With GGA-PBEsol, we obtain for Fe3O4 (F-43m) a theoretical density of 5.339 g/cc, an average nearest-neighbor distance of 1.924 Å, an a-axis length of 8.321 Å and an average first-shell bond length around the Fe site of 1.997 Å. Experimentally, it has a = 8.394 Å (diffraction). Experimentally, Fe3O4 (Fd-3m) has a density of 5 g/cm³.
Calculations on rutile (titanium dioxide) with GGA-PBEsol yield a theoretical density of 4.281 g/cc, an average nearest-neighbor distance of 1.942 Å, an a-axis length of 4.591 Å, a lattice constant c of 2.939 Å and a shortest interatomic distance involving Ti of 1.942 Å. Experimentally, TiO2 (P42/mnm) has a density of 4.23 g/cm³ (rutile, natural mineral) and a = 4.594, c = 2.959 Å (rutile).
Calculations on rhombohedral Br4 Pb1 Sn1 (R-3m) with rev-vdW-DF2 yield a theoretical density of 5.145 g/cc, an average nearest-neighbor distance of 3.035 Å, an a-axis length of 4.372 Å, a lattice constant c of 37.76 Å and a mean distance between the bromine site and the 3 closest atoms of 3.035 Å.
Calculations on cubic Fe4 Ga1 S8 (F-43m) with GGA-PBE (remark: not the ground state) yield a theoretical density of 4.174 g/cc, an average nearest-neighbor distance of 2.254 Å, an a-axis length of 9.563 Å and a mean distance between the iron site and the 6 closest atoms of 2.322 Å.
With GGA-PBE, we obtain for Nb4CN3 (C2/m) (C2/m order) a theoretical density of 8.165 g/cc and an average nearest-neighbor distance of 2.209 Å.
With GGA-PBE, we obtain for tetragonal scandium phosphate (I-4) a theoretical density of 1.753 g/cc, an average nearest-neighbor distance of 1.612 Å, an a-axis length of 5.722 Å, a lattice constant c of 8.098 Å and a mean distance between the scandium site and the 4 closest atoms of 1.964 Å. When ScPO4 (tetragonal, I41/amd) is measured, the density is 3.7 g/cm³.
With PBE+D3(BJ), we obtain for Bi2Te3-type In2Te3 (R-3m) a theoretical density of 6.790 g/cc, an average nearest-neighbor distance of 2.952 Å, an a-axis length of 4.287 Å, a lattice constant c of 28.24 Å and a mean distance between the indium site and the 6 closest atoms of 3.018 Å. When it is measured, a = 4.27, c = 29.65 Å (tetradymite type, high-pressure phase). When In2Te3 (sphalerite, F-43m) is measured, the density is 5.8 g/cm³ (high-temperature form).
Calculations on orthorhombic Be1 S2 Se1 Zn2 (Imm2) with GGA-PBEsol yield a theoretical density of 4.262 g/cc, an average nearest-neighbor distance of 2.193 Å, an a-axis length of 3.733 Å, a b-axis length of 11.12 Å, a lattice constant c of 5.309 Å and a mean distance between the beryllium site and the 4 closest atoms of 2.170 Å.
Calculations on orthorhombic lithium chromate (Cmcm) with GGA-PBEsol yield a theoretical density of 2.895 g/cc, an average nearest-neighbor distance of 1.747 Å, an a-axis length of 5.663 Å, a b-axis length of 8.438 Å, a lattice constant c of 6.236 Å and an average first-shell bond length around the Li site of 2.092 Å. In the lab, Li2CrO4 (phenacite structure, R-3) shows a density of 2.426 g/cm³.
Calculations on monoclinic Al8 As5 Sb3 (Cm) with GGA-PBE yield a theoretical density of 3.828 g/cc, an average nearest-neighbor distance of 2.522 Å, an a-axis length of 13.88 Å, a b-axis length of 4.187 Å, a lattice constant c of 14.49 Å and a lattice parameter β (conventional cell) of 100.1 deg.
With GGA-PBEsol, we obtain for trigonal Mg6 S2 Se3 Te1 (P3m1) a theoretical density of 3.062 g/cc, an average nearest-neighbor distance of 2.531 Å, an a-axis length of 4.190 Å, a lattice constant c of 20.49 Å and a mean distance between the magnesium site and the 4 closest atoms of 2.568 Å.
With GGA-PBEsol, we obtain for Ge4S4SeTe3 (R3m) a theoretical density of 5.236 g/cc, an average nearest-neighbor distance of 2.541 Å, an a-axis length of 7.142 Å, a lattice constant c of 18.97 Å and an average first-shell bond length around the Ge site of 2.571 Å.
Calculations on monoclinic Cs1 H2 Na1 O2 (Pm) with GGA-PBEsol yield a theoretical density of 2.924 g/cc, an average nearest-neighbor distance of 1.503 Å, an a-axis length of 4.601 Å, a b-axis length of 4.116 Å, a lattice constant c of 5.995 Å and a lattice parameter β (conventional cell) of 108.2 deg.
With r²SCAN, we obtain for Mg2Co3O5 (Imm2) a theoretical density of 4.392 g/cc, an average nearest-neighbor distance of 1.931 Å, an a-axis length of 3.194 Å, a b-axis length of 15.95 Å, a lattice constant c of 4.534 Å and a mean distance between the cobalt site and the 4 closest atoms of 1.972 Å.
Calculations on BAl3As4 (P-43m) with GGA-PBEsol yield a theoretical density of 3.983 g/cc, an average nearest-neighbor distance of 2.262 Å and an a-axis length of 5.465 Å.
With GGA-PBEsol, we obtain for hexagonal H3 Lu1 O3 (P63) a theoretical density of 6.703 g/cc, an average nearest-neighbor distance of 1.172 Å, an a-axis length of 6.148 Å, a lattice constant c of 3.420 Å and a mean distance between the lutetium site and the 12 closest atoms of 2.423 Å.
With GGA-PBEsol, we obtain for tetragonal Hg1 Mg1 S2 (P-4m2) a theoretical density of 5.018 g/cc, an average nearest-neighbor distance of 2.472 Å, an a-axis length of 4.113 Å, a lattice constant c of 5.654 Å and a mean distance between the magnesium site and the 4 closest atoms of 2.447 Å.
Calculations on TaVO5 (Pmc21) with GGA-PBE yield a theoretical density of 4.612 g/cc, an average nearest-neighbor distance of 1.790 Å, an a-axis length of 3.453 Å, a b-axis length of 5.496 Å, a lattice constant c of 11.83 Å and a mean distance between the vanadium site and the 5 closest atoms of 1.820 Å.
Calculations on Sr2NbTiO6 (I4/m) with GGA-PBEsol yield a theoretical density of 5.545 g/cc, an average nearest-neighbor distance of 2.108 Å, an a-axis length of 5.574 Å, a lattice constant c of 7.943 Å and a mean distance between the niobium site and the 6 closest atoms of 1.997 Å.
With GGA-PBE, we obtain for tetragonal Co1 Fe2 Ru1 (P4/mmm) a theoretical density of 9.127 g/cc, an average nearest-neighbor distance of 2.502 Å, an a-axis length of 2.906 Å, a lattice constant c of 5.852 Å and a mean distance between the cobalt site and the 14 closest atoms of 2.666 Å.
With GGA-PBEsol, we obtain for monoclinic Hf1 Se4 Zr1 (P21/c) a theoretical density of 6.640 g/cc, an average nearest-neighbor distance of 2.617 Å, an a-axis length of 6.991 Å, a b-axis length of 6.627 Å, a lattice constant c of 6.989 Å and a lattice parameter β (conventional cell) of 115.2 deg.
Calculations on orthorhombic Ag1 Al1 S1 Se1 (I212121) with GGA-PBE yield a theoretical density of 4.362 g/cc, an average nearest-neighbor distance of 2.395 Å, an a-axis length of 5.805 Å, a b-axis length of 5.964 Å, a lattice constant c of 10.81 Å and a mean distance between the aluminum site and the 4 closest atoms of 2.353 Å.
Calculations on NaSbSe2 (P2/c) with GGA-PBE yield a theoretical density of 4.471 g/cc, an average nearest-neighbor distance of 2.728 Å, an a-axis length of 6.115 Å, a b-axis length of 6.095 Å, a lattice constant c of 13.28 Å and a lattice parameter β (conventional cell) of 114.7 deg. As measured, NaSbSe2 (β, NaCl type, high-temperature modification, Fm-3m) has a density of 4.73 g/cm³ (X-ray density).
Calculations on tetragonal barium manganese arsenide (I4/mmm) with GGA-PBE (remark: not the ground state) yield a theoretical density of 6.434 g/cc, an average nearest-neighbor distance of 2.608 Å, an a-axis length of 3.897 Å, a lattice constant c of 13.49 Å and a mean distance between the manganese site and the 8 closest atoms of 2.586 Å. In experiments on it, a = 4.163, c = 13.448 Å (ThCr2Si2-type tetragonal, powder X-ray diffraction).
Calculations on trigonal O2 Sn1 Zn1 (P3m1) (12 GPa) with GGA-PBEsol yield a theoretical density of 6.909 g/cc, an average nearest-neighbor distance of 1.987 Å and a shortest interatomic distance involving Sn of 2.213 Å.
Calculations on niobium with GGA-PBE yield a theoretical density of 8.542 g/cc, an average nearest-neighbor distance of 2.863 Å, an a-axis length of 3.306 Å and a shortest interatomic distance involving Nb of 2.863 Å. In experiments on it, the density is 8.57 g/cm³ (at STP) and a = 3.301 Å (bcc, 298 K).
Calculations on W4GaTe8 (F-43m) with GGA-PBE yield a theoretical density of 9.191 g/cc, an average nearest-neighbor distance of 2.654 Å, an a-axis length of 10.97 Å and an average first-shell bond length around the Te site of 2.785 Å.
Calculations on cubic F1 H3 Na4 (Pm-3m) (uniaxial strain ε = +0.5% along [110]) with GGA-PBEsol yield a theoretical density of 1.766 g/cc, an average nearest-neighbor distance of 2.370 Å, a distance from hydrogen to the closest atom in its first coordination shell of 2.370 Å, a maximum distance from H to its first-shell neighbors of 2.378 Å and a ⟨ε⊥⟩ of -0.096 %.
Calculations on rhombohedral Br3 Ga1 K1 (R3c) with GGA-PBE yield a theoretical density of 3.641 g/cc, an average nearest-neighbor distance of 2.875 Å, an a-axis length of 7.671 Å, a lattice constant c of 18.71 Å and a mean distance between the gallium site and the 6 closest atoms of 2.738 Å.
Calculations on W2IrNi (Pmmm) with GGA-PBE yield a theoretical density of 17.85 g/cc, an average nearest-neighbor distance of 2.669 Å, an a-axis length of 2.736 Å, a b-axis length of 3.904 Å, a lattice constant c of 5.387 Å and a mean distance between the iridium site and the 12 closest atoms of 2.738 Å.
Calculations on orthorhombic germanium selenide (Cmcm) with rev-vdW-DF2 yield a theoretical density of 5.482 g/cc, an average nearest-neighbor distance of 2.529 Å, an a-axis length of 4.018 Å, a b-axis length of 11.28 Å, a lattice constant c of 4.052 Å and a mean distance between the germanium site and the 5 closest atoms of 2.788 Å. Experiment gives GeSe (Pnma) a density of 5.6 g/cm³.
Calculations on monoclinic Pt4 S3 Se3 Te2 (Pm) with PBE+D3(BJ) yield a theoretical density of 9.205 g/cc, an average nearest-neighbor distance of 2.448 Å, an a-axis length of 7.036 Å, a b-axis length of 3.744 Å, a lattice constant c of 9.374 Å and a lattice parameter β (conventional cell) of 90.97 deg.